| Compound | Symmetry | System | Theory | Volume [Å³/atom] | measured |
|---|---|---|---|---|---|
| VO2(M) | - | - | DFT (r2SCAN) | 10 | volume = 9.84 Å³/atom (diffraction) |
| TeO2 | No. 14 | - | r²SCAN+rVV10 | 15 | TeO2 (P41212): volume = 14.70 Å³/atom (diffraction) |
| AlP | P-3m1 | - | r²SCAN+rVV10 | 21 | - |
| LaRhPdP | No. 63 | - | DFT-PBEsol | 18 | - |
| PbCu16Be7Ge7SiSe32 | No. 111 | - | hybrid DFT (HSE06) | 21 | - |
| Hf4Pb2C3 | No. 12 | no spin | DFT (r2SCAN) | 17 | - |
| tetragonal TlS | I4/mcm | - | r²SCAN+rVV10 | 26 | volume = 25.76 Å³/atom (diffraction) |
| NbS3-HP | P21/m | - | r²SCAN+rVV10 | 19 | - |
| Ba7NiFe8As16O44 | No. 6 | - | r²SCAN+U | 16 | - |
| In9Se8 | P-6m2 | - | r²SCAN+rVV10 | 33 | - |
| ordered Ta5Te2.5Se6.5 | No. 8 | - | r²SCAN+rVV10 | 22 | - |
| Sr6Pb12(OH)4S15Br2 | No. 12 | - | vdW-DF3-opt2 | 24 | - |
| Au2TiTe6 | No. 164 | - | r²SCAN+D4 | 27 | - |
| LiBaTeF | No. 129 | - | DFT (r2SCAN) | 25 | - |
| LiMgRhSn | No. 216 | - | DFT (r2SCAN) | 16 | - |
| Os5Ga2Si6 | No. 98 | - | r²SCAN+rVV10 | 14 | - |
| Pt4Si7 | No. 166 | - | DFT (r2SCAN) | 16 | - |
| ThP2O7 | No. 148 | - | DFT (r2SCAN) | 17 | - |
| Sc2Ta3N7 | No. 12 | - | DFT (r2SCAN) | 15 | - |
| ordered NiGe0.4Si0.6 | No. 14 | - | DFT (r2SCAN) | 12 | - |
| Bi2Ir2O7 | No. 227 | - | DFT (r2SCAN) | 13 | - |
| Ta3SiB4 | P-6m2 | - | DFT (r2SCAN) | 11 | - |
| columbite TiO2 | - | - | r²SCAN+U | 10 | TiO2 (P42/mnm): volume = 10.41 Å³/atom (diffraction) |
| CaSc7V7O28(SO4) | No. 8 | - | hybrid DFT (HSE06) | 12 | - |